According to r2SCAN, Mn3RhPt4 (Cmmm) has a volume per atom of 15 A^3/atom.

At the PBE level, NbRh2Zn (Fm-3m) shows a volume per atom of 15 A^3/atom.

As measured, Ba2FeMoO6 (Fm-3m) has a volume of 13.13 Å³/atom (diffraction). According to r2SCAN, barium iron molybdate (R-3m) has a volume per atom of 14 A^3/atom.

According to r2SCAN, La2LuTiO6 (P2_1/c) has a volume per atom of 14 A^3/atom.

At the r2SCAN level, Ta8Ir (R-3) shows a volume per atom of 17 A^3/atom.

At the r2SCAN level, Ru2Os5B4 (R-3m) shows a volume per atom of 11 A^3/atom.

According to r2SCAN, MgMnS2 (C2/c) has a volume per atom of 18 A^3/atom.

According to r2SCAN, molybdenum dihydride (P6_3mc) has a volume per atom of 7 A^3/atom.